Calculated properties

Calculations on MgTe (110) (Fm-3m) (4.2 Å thick film) with PBEsol+D3(BJ) (remark: doubtful: it includes the strain energy of another functional's geometry) yield a γ_surf of 0.66 J/m2. Calculations on orthorhombic Cu2GeSe3 (100) (4.0 Å thick film) with GGA-PBEsol yield an electron affinity χ of 4.23 eV. Calculations on a Si-on-P substitution (Si_P) in 3C-GaP (site fraction 1/16) with GGA-PBEsol yield a substitution energy of 1.68 eV. With SCAN, we obtain for I4Tl2Zn (P21) (remark: doubtful: it includes the strain energy of another functional's geometry) a ΔE_f of -0.82 eV/atom. Calculations on InN2Sc (C2/m) with MACE-MPA-0 (machine-learned potential) (remark: without LO-TO splitting) yield a highest optical phonon frequency at Γ of 525 cm-1. Calculations on a 2D slab of AsBrCr (P3m1) (1 ML) with rev-vdW-DF2 yield a cleaving energy of 0.37 J/m2. With r²SCAN, we obtain for HfN2Sc (P4/mmm) a volume per atom of 11.4 Å3/atom. Calculations on C40 Si2Ta (0001) (6.6 Å thick film) with GGA-PBE yield an electronic DOS in a window of about ±0.2 eV centered on the Fermi energy of 0.887 states/eV per atom. With rVV10, we obtain for a S-on-C substitution (S_C) in tetragonal C2La (I4/mmm) (site fraction 1/16) (remark: doubtful: it includes the strain energy of another functional's geometry) a substitution energy of -0.66 eV. Calculations on a neutral In monovacancy (V_In) (site 2 of 2) in Al3As5In2 (Cm) (30-atom cell, chemical potentials of the pure elements) with PBE+D3 (remark: doubtful: it includes the strain energy of another functional's geometry) yield a defect formation energy of 2.63 eV. Calculations on a Ge-on-Ga substitution (Ge_Ga) in calcite-type BGaO3 (R-3c) (site fraction 1/8) with GGA-PBEsol yield a M_tot per cell of 1 μB and a highest spin moment of any atom of 0.238 μB. With HSE06@PBE, we obtain for ferroelectric orthorhombic HfO2 (100) (7.8 Å thick film) a VBM depth below vacuum of 8.36 eV. Calculations on AlCu (C2/m) with GGA-PBE yield a shortest nearest-neighbor distance of 2.554 Å. With GGA-PBE, we obtain for Al2GaInO8Zn2 (C2/m) a CBM effective mass of 0.26 m₀. With PBE+D3(BJ), we obtain for rhombohedral I3Sb a crystal density of 5.169 g/cc, an average nearest-neighbor distance of 3.017 Å, a lattice parameter along the a axis of 7.389 Å, a lattice parameter c of 20.48 Å and an average distance from Sb to its 6 nearest neighbors of 3.033 Å. In the lab, it shows a density of 4.917 g/cm³ (hexagonal, 290 K) and a = 7.48 Å (BiI3 type). Calculations on the (10-10) surface of wurtzite AlP (P63mc) (16.7 Å film) with PET-MAD-S 1.6 (machine-learned potential) yield a γ_surf of 0.89 J/m2. Calculations on ThNi2P2 (P4/nmm) with GGA-PBEsol yield a volume per atom of 14.7 Å3/atom. Calculations on a P-on-B substitution (P_B) (6-fold site) in B4Fe (Pnnm) (with 12.5% phosphorus) with GGA-PBEsol yield an electronic DOS in a window of about ±0.4 eV centered on the Fermi energy of 0.383 states/eV per atom, an electron spin polarization in an energy window around E_F of 1.55 %, a M_tot per cell of 0.439 μB and a highest spin moment of any atom of 0.561 μB. Calculations on HfO8Ti3 (I-42m) with GGA-PBEsol (remark: doubtful: the cell and its end members may not have kept one structure) yield an E_mix (ref. HfO2 and TiO2, both P42/nmc) of -8.674 meV/atom. With revPBE, we obtain for the (0001) surface of Lu (P63/mmc) (10.9 Å film) (remark: doubtful: it includes the strain energy of another functional's geometry) a γ_surf of 1.06 J/m2. With LDA, we obtain for a Pb-on-Al substitution (Pb_Al) in AlN5Sc4 (R-3m) (site fraction 1/4) a calculated widest DOS gap near the Fermi level E_F of 0.208 eV and a calculated HOMO-LUMO gap of 0.000 eV. Calculations on PtPdGe2 (Pmn21) with r²SCAN yield an electronic DOS in a window of about ±0.2 eV centered on the Fermi energy of 0.246 states/eV per atom. Calculations on MnP-type GePt (001) (Pnma) (15.2 Å thick film) with PET-MAD-S 1.6 (machine-learned potential) yield a γ_surf of 1.15 J/m2. Calculations on Cl5K3Na2 (Immm) with GGA-PBEsol yield a minimum optical phonon frequency ω_min at the Γ point (imaginary modes negative) of 50.90 cm-1 and an average high-frequency dielectric constant of 2.457. With HSE, we obtain for Al6As2PSb3 (010) (Cm) (18.7 Å thick film) an electron affinity χ of 4.17 eV. With GGA-PBE, we obtain for Ge substituting for As (site 1 of 2) in Al3P2As (P1) (1 in 4) a substitution energy of 1.89 eV. Calculations on a sheet of SnSSe (Pm) (2 layers) with PBE+D3 yield a calculated band gap of 0.80 eV. Experimentally, SnSSe (alloy, P-3m1) has a band gap of 1.59 eV (nanostructure, diffuse reflectance). Calculations on 2H-CuInO2 (P63/mmc) with GGA-PBE yield a calculated widest DOS gap near the Fermi level E_F of 0.321 eV and a calculated HOMO-LUMO gap of 0.321 eV. Calculations on a Bi-on-Mg substitution (Bi_Mg) in GeMg4Si (P4/mmm) (site fraction 1/16) with PET-OMat-S (machine-learned potential) yield a substitution energy of 1.77 eV. Calculations on a S-on-F substitution (S_F) (site 2 of 4) in As4CsF13 (I-4) (site fraction 1/26) with GGA-PBEsol yield a M_tot per cell of 1 μB and a highest spin moment of any atom of 0.291 μB. With GGA-PBEsol, we obtain for a Sb-on-Cd substitution (Sb_Cd) in greenockite (CdS) (with 5.56% antimony) (remark: doubtful: the moment doesn't fit the electron count, so bands are partly filled on this k-mesh) a M_tot per cell of 0.747 μB and a highest spin moment of any atom of 0.202 μB. With PBE+D3(BJ), we obtain for Bi2SiZn (I-42d) (remark: doubtful: it includes the strain energy of another functional's geometry) a ΔE_f of 0.28 eV/atom.